Formula  Symmetry  Theory  Remark  Magnetic moment [μB per atom]  lab value
MgGaBO$_{4}$  I$\bar{4}$, no. 82  DFT (r2SCAN)  -  0.00  -
KPbBr$_{3}$  Cmcm, no. 63  HSEsol  -  0.00  -
TlLuO$_{2}$  R$\bar{3}$m, no. 166  hybrid DFT (HSE06)  -  0.00  -
LiGdSn  P$\bar{6}$2m, no. 189  DFT (r2SCAN)  -  0.00  -
Ba2RhNbO6  P-6m2  DFT (r2SCAN)  -  0.00  -
Rb$_{2}$CdTcBr$_{6}$  Fm$\bar{3}$m, no. 225  DFT (r2SCAN)  -  0.00  -
RuOCl$_{3}$  P4$_{2}$/mnm, no. 136  r2SCAN+rVV10  -  0.00  -
cubic spinel CoFe$_{2}$O$_{4}$  -  hybrid DFT (HSE06)  -  1.00  saturation moment per atom = 0.5635 μB (cubic spinel, 5 K, magnetometry)
VBr$_{3}$  Fddd, no. 70  r2SCAN+U+rVV10  -  0.00  -
CaFe$_{2}$Br$_{6}$  Pnnm, no. 58  r2SCAN+U+rVV10  -  0.00  -
CoPdO$_{4}$  Fdd2, no. 43  DFT (r2SCAN)  -  0.17  -
KLaMg$_{4}$As$_{4}$  C2/c, no. 15  DFT (r2SCAN)  -  0.00  -
YGe$_{2}$  P6/mmm, no. 191  DFT (r2SCAN)  -  0.00  -
NdCrOS  R$\bar{3}$m, no. 166  r2SCANh  4f moments left out  0.00  -
CaFeIO6  P312  DFT (r2SCAN)  -  0.00  -
Cs3TaSnAs4  Cmc21  DFT (r2SCAN)  -  0.00  -
Si4H  Cmce  DFT-PBE  -  0.00  -
LiLu$_{5}$Ti$_{2}$O$_{12}$  Cc, no. 9  r2SCANh  -  0.00  -
sarcopside-type Ni$_{3}$(PO$_{4}$)$_{2}$  -  r2SCAN+U  the magnetic order is undecided  0.15  -
LiBa$_{2}$IrGe$_{2}$  P2$_{1}$, no. 4  DFT-PBE  -  0.00  -
Rb$_{2}$Sr$_{2}$Te$_{2}$O$_{9}$  P$\bar{3}$m1, no. 164  r2SCANh  -  0.00  -
Th3Sn2Se8  R-3m  r2SCAN+rVV10  -  0.00  -
orthorhombic LaMnO$_{3}$  -  r2SCAN+U+rVV10  -  0.80  -
BaAg$_{2}$As$_{2}$  I4/mmm, no. 139  DFT (r2SCAN)  -  0.00  -